Simulation summary

mBJ predicts that Ga3Al2P2Sb3 (space group I-4m2) has a calculated bandgap energy of 0.95 eV.
evGW0@r2SCAN predicts that rhombohedral ordered AlP0.5As0.5 (space group R3m) (-2.4% equibiaxial strain in (10-10), other strain components zero) has a calculated bandgap energy of 2.00 eV.
LDA+SOC gives PtCu3 (space group Pmm2) a calculated bandgap energy of 0.00 eV. Measurements on PtCu3 (disordered fcc (A1), Fm-3m) find a band gap of 0 eV (metallic, no gap).
WC gives monoclinic AgCu3 (space group C2/m) (biaxial ε∥ = +2.4%, (001) plane) a calculated bandgap energy of 0.00 eV.
HSEsol gives Au (biaxial ε∥ = +0.75%, (111) plane) a calculated bandgap energy of 0.00 eV. In the lab, unstrained Au (Fm-3m) shows a band gap of 0 eV (a metal, no gap).
DD-r2SCANH predicts that Bi2GeO5 (space group Cmc21) (+2% biaxial strain in the (100) plane) has a calculated bandgap energy of 4.15 eV. Experiment gives Bi2GeO5 (orthorhombic, Cmc21) an optical gap of 3.35 eV (powder, nanostructure, from absorption edge near 370 nm, nanosheet microflowers, UV-vis diffuse reflectance).
M06-SX predicts that rock-salt YSe (space group Fm-3m) has a calculated bandgap energy of 0.00 eV. Measurements on YSe (Fm-3m) find a band gap of 0 eV (a metal, no gap).
PBE0@PBE gives tetragonal CsLaO6Sn2 (space group P4/mmm) (uniaxially strained by -1.5% along [001], zero transverse strain) a calculated bandgap energy of 3.56 eV.
MN12-SX gives monoclinic O6Ta2Zn (space group C2) (biaxial ε∥ = +2.4%, (001) plane) a calculated bandgap energy of 5.41 eV. Experimentally, unstrained O6Ta2Zn (Pbcn) has a band gap of 4.36 eV.
revTPSS predicts that tetragonal ordered Zr0.5Ti0.5O2 (space group I4_1md) (under 6 GPa pressure) has a calculated bandgap energy of 2.45 eV. As measured, Zr0.5Ti0.5O2 (alloy, Pbcn) at ambient pressure has a band gap of 3.65 eV (diffuse reflectance at room temperature).
mTASK predicts that trigonal Al2Ga2NP3 (space group P3m1) (uniaxially strained by +3% along [0001], zero transverse strain) has a calculated bandgap energy of 1.32 eV.
r2SCAN gives hexagonal BGe2Mn6 (space group P-62m) (+1.5% [11-20] uniaxial strain) a calculated bandgap energy of 0.00 eV.
HSE06 gives hexagonal AuBaBi (space group P6_3/mmc) a calculated bandgap energy of 0.00 eV.
HSE06 gives HfTiZr4Si4 (space group P4/m) (-2% biaxial strain in the (001) plane) a calculated bandgap energy of 0.00 eV.
HSE06 gives chalcopyrite ZnSnP2 (space group I-42d) (+3% biaxial strain in the (110) plane) a calculated bandgap energy of 1.23 eV. Measurements on ZnSnP2 (chalcopyrite, I-42d) find a band gap of 1.45 eV (300 K, direct, undoped).
PBEsol gives trigonal Cs2F6Mn (space group P-3m1) a calculated bandgap energy of 2.48 eV.
r2SCAN predicts that monoclinic ordered Ba0.5Ca0.5Cu4P2 (space group C2/m) (+1.5% equibiaxial strain in (100), other strain components zero) has a calculated bandgap energy of 0.00 eV.
HSE06 gives β-Ga2Se3 (space group Cc) a calculated bandgap energy of 2.12 eV. When it is measured, the band gap is 1.96 eV (β, 300 K, indirect, electroabsorption).
LDA gives CdZnGeSe4 (space group I-4) (-4.5% biaxial strain in the (001) plane) a calculated bandgap energy of 0.72 eV.
r2SCAN+rVV10 gives orthorhombic B3Fe2 (space group Cmcm) a calculated bandgap energy of 0.00 eV.
r2SCAN gives orthorhombic GaO6Y3 (space group Cmc2_1) (+2.4% [100] uniaxial strain) a calculated bandgap energy of 4.18 eV. As measured, unstrained GaO6Y3 (Cmc21) has a band gap of 5.49 eV (powder, UV-visible absorption).
HSE06+D3(BJ) predicts that monoclinic SbSe4Te (space group C2/c) (biaxial ε∥ = +1.5%, (001) plane) has a calculated bandgap energy of 0.00 eV.
HISS gives beta-Cr2N a calculated bandgap energy of 0.00 eV. In the lab, Cr2N (P-31m) shows a band gap of 0 eV (metallic, no gap).
HSE06 predicts that trigonal AlGa2NP2 (space group P3m1) has a calculated bandgap energy of 0.00 eV.